Simulation summary

Cs2GeF2Cl4 (I4/mmm), (100) surface, 14.0 Å film
functional: HSEsol+SOC
ionization energy: 7.68 eV

Ba7LaBi2Se4 (P1), far pair
functional: WC
remark: doubtful: it includes the strain energy of another functional's geometry
interaction energy of the pair (negative for attraction): -0.045 eV

Mg4Sc4CoNi (Cmmm)
functional: mBEEF
remark: doubtful: it includes the strain energy of another functional's geometry
formation energy: -0.22 eV per atom

RhCu4Ag4 (I4/mmm)
functional: r2SCAN+SOC
remark: doubtful: it includes the strain energy of another functional's geometry
formation energy: 0.15 eV per atom

LaSc2Zn (P4/mmm), Zr substituting for Sc, 1 in 16
functional: r²SCAN
lattice constant a: 3.376 Å
lattice constant c: 8.642 Å
mean distance from the doped site to its 13 nearest neighbours: 3.258 Å
change in volume per atom: -0.432 %

Rb2PuCl6 (P-3m1)
functional: GGA-PBEsol
volume: 29.6 Å³ per atom
experiment: Rb2PuCl6 (P63mc): volume 31.11 Å³/atom (diffraction)

MnFe4 (Fmmm), (010) surface, 3.9 Å film
functional: GGA-PBEsol
remark: doubtful
density of states within about 0.2 eV of the Fermi level: 1.054 states/eV per atom
spin polarisation near the Fermi level: -21.01 %
largest spin moment on one atom: 2.490 μB

RuNi5 (Pmmn)
functional: PET-OMat-S (machine-learned potential)
remark: without LO-TO splitting
highest zone-center phonon: 271 cm⁻¹

Nb3N (Pnma), titanium at the niobium position (14-fold site), 1 in 24
functional: PET-OMAD-S (machine-learned potential)
substitution energy: -0.46 eV

Co2Al3 (I4/mmm), zinc at the cobalt position, 1 in 10
functional: SevenNet-l3i5 (machine-learned potential)
remark: doubtful: it relaxed to a cell whose proportions differ from the given one's by over 8%
substitution energy: 1.81 eV

Hg2SiTe4 (I-42m)
functional: r²SCAN
remark: doubtful
hole mass (harmonic mean over directions): 0.214 m_e

Pt9CuSn2 (P4/mmm), silver at the platinum position (site 4 of 4), 1 in 18
functional: rev-vdW-DF2
density of states within about 0.4 eV of the Fermi level: 0.698 states/eV per atom